DFT results

At the DFT-PBEsol level, Fe3CoMnNi (P4mm) (remark: doubtful) shows a calculated band gap of 0.00 eV.

At the DFT-PBEsol level, cubic CsPbBr3 (Pm-3m) (+1.6% uniaxial strain along [111], other dimensions held) shows a hole mass (harmonic mean over directions) of 0.141 m_e, an energy relative to the unstrained cell of 0.854 meV/atom and a uniaxial stress, positive in tension of 0.401 GPa. Experiment gives unstrained CsPbBr3 (Pnma) a hole mass of 0.24 m_e (single crystal, angle-resolved photoelectron spectroscopy).

According to DFT-PBEsol, epsilon-iron monosilicide has a volume of 10.8 Å³/atom.

According to PET-OMat-S (machine-learned potential), RuNi2Al6 (P-3m1) has an elastic constant C44 of 33.39 GPa, a Poisson's ratio (Hill average) of 0.357, a longitudinal speed of sound in a polycrystal of 6.012 km/s, a transverse speed of sound in a polycrystal of 2.838 km/s and an elastic Debye temperature of 379.1 K.

According to DFT-PBEsol, RuSi (P63/mmc) has an energy of formation of -0.40 eV/atom. Measurements on RuSi (phase not stated) find a formation enthalpy of -15.9 kcal/mol (298 K).

At the r²SCAN+rVV10 level, In6Se (R-3m) (remark: doubtful: it includes the strain energy of another functional's geometry) shows an energy of formation of -0.04 eV/atom.

According to DFT-PBE, NaRb3H4 (Pmmm) (uniaxial [010] strain of -0.5%) has a mean electron mass of 0.49 m_e.

At the DFT-HSE06 level, KInClBr (P4mm) (+2% biaxial strain in the (100) plane) shows a calculated smallest direct gap of 3.770 eV.

At the DFT (LDA) level, SbVS4 (P-6m2) shows a net moment of 0.07 μB/atom.

According to TPSS, calcium peroxide (I4/mmm) has a mean electron mass of 1.32 m_e.

According to PET-OMat-S (machine-learned potential), CdZnGe (P-6m2) (at 8 GPa) has a volume of 17.8 Å³/atom.

At the PET-OMAD-S (machine-learned potential) level, Li2TaNbO6 (R-3) shows a lowest optical phonon at the zone centre (negative if imaginary) of -96.71 cm⁻¹.

At the DFT-PBEsol level, HfZrN2F2 (P-4m2) shows a volume of 11.2 Å³/atom.

At the DFT (LDA) level, TiMoTe4 (P2_1/m) shows a volume of 25.0 Å³/atom.

At the PBE+U level, Na8Li6Fe2O9 (P1) shows an energy of formation of -1.67 eV/atom.

At the SevenNet-0 (machine-learned potential) level, MoCrC2 (P-3m1) shows a volume of 9.7 Å³/atom.

At the r²SCAN0 level, YBiV2O8 (I-4) shows a calculated smallest direct gap of 4.671 eV. Experimentally, Bi0.5Y0.5VO4 (alloy, I41/amd) has a band gap of 2.7 eV (diffuse reflectance onset).

At the HSE06@PBE level, B-tantalum pentoxide ((001) plane strained biaxially by -1.2%) shows a calculated smallest direct gap of 5.315 eV. As measured, unstrained Ta2O5 (Amm2) has a band gap of 4.0 eV (powder, diffuse reflectance).

According to DFT-r2SCAN, rock-salt zirconium nitride has a density of states within about 0.2 eV of the Fermi level of 0.327 states/eV per atom, a mean Fermi velocity of 10.38 10⁵ m/s, a shear modulus (Hill average) of 157.6 GPa, a Young's modulus (Hill average) of 394.4 GPa, an elastic constant C11 of 561.3 GPa and an elastic constant C12 of 115.7 GPa. As measured, it has a shear modulus of 160 GPa, a Young's modulus of 340 GPa (sound velocity), a C11 of 471 GPa (295 K, neutron scattering) and a C12 of 88 GPa (295 K, neutron scattering).

According to DFT-PBEsol, In5P3As2 (Cm) (uniaxial [010] strain of +2.4%) has a volume of 26.8 Å³/atom.

According to PET-OMat-S (machine-learned potential), ZrFePd (Imma) has a shear modulus (Hill average) of 51.60 GPa, a Young's modulus (Hill average) of 137.4 GPa, a Poisson's ratio (Hill average) of 0.331, a longitudinal speed of sound in a polycrystal of 4.866 km/s, a transverse speed of sound in a polycrystal of 2.445 km/s and an elastic Debye temperature of 322.3 K.

According to DFT-r2SCAN, Ga6P3As2Sb (Cm) has a mean electron mass of 0.12 m_e.

According to DFT-PBE, LaMnAl2 (P4/mmm) has a calculated band gap of 0.00 eV.

At the r²SCAN+D3(BJ)-ATM level, Ga2NP (P3m1) shows a density of states within about 0.2 eV of the Fermi level of 0.175 states/eV per atom.